Computed values

| Compound | Symmetry | System | Method | Remark | Result | expt. |
|---|---|---|---|---|---|---|
| V2W2CN3 | Pmm2, No. 25 | - | PET-OMAD-S (machine-learned potential) | - | bulk modulus 334 GPa | - |
| BaSbAs | Amm2, No. 38 | at 1.5 GPa | r2SCAN+SOC | - | theoretical band gap 0.00 eV | - |
| Cu2AlGaTe4 | I-4 | - | DD-RSH-CAM | - | theoretical band gap 1.83 eV | Cu2AlGaTe4 (alloy, I-42d): band gap = 1.42 eV (nanostructure) |
| NbRuPtPd | Pmmm, No. 47 | - | DFT-HSE06 | - | formation energy -0.53 eV/atom | - |
| Ra2Mg4Se3S3 | C2, No. 5 | - | DFT-HSE06 | - | formation energy -1.70 eV/atom | - |
| Mg3Sc4Rh | P4/mmm, No. 123 | - | DFT-PBEsol | - | bulk modulus 57 GPa | - |
| FeRhCoSi | F-43m, No. 216 | +2% [001] uniaxial strain | rev-vdW-DF2 | - | theoretical band gap 0.00 eV | - |
| 2H-SnS2 | - | (0001) in-plane biaxial strain of -3% | r2SCAN+D3(BJ) | - | strain normal to the (0001) plane 2.100 % | - |
| Sc2TaPt3 | Immm, No. 71 | - | HISS | - | lowest optical phonon at the zone centre (negative if imaginary) 66.28 cm⁻¹ | - |
| Ta2Al | I4/mmm, No. 139 | - | DFT-PBEsol | - | lowest optical phonon at the zone centre (negative if imaginary) 146.3 cm⁻¹ | - |
| Sr2SbBr | I41/amd | - | MS-B86bl | - | formation energy -1.51 eV/atom | - |
| SrLaAgSe3 | Cmcm, No. 63 | - | SevenNet-0 (machine-learned potential) | without LO-TO splitting | highest zone-center phonon 157 cm-1 | - |